Simulation summary

* KMn6(P3O10)(P2O7)2 (space group P21/m): r2SCAN+U volume 11.9 Å³ per atom; vs lab value: volume 11.82 Å³/atom (diffraction)
* Ti2ZnC (space group R-3m): r2SCAN unscreened plasma energy of free electrons 3.67 eV, least unscreened plasma energy over polarisations 3.08 eV, lowest plasmon 16.21 eV, sunlight absorbed by an opaque piece 47 %, daylight through a 10 nm film 32 %, width of hyperbolic range 0.00 eV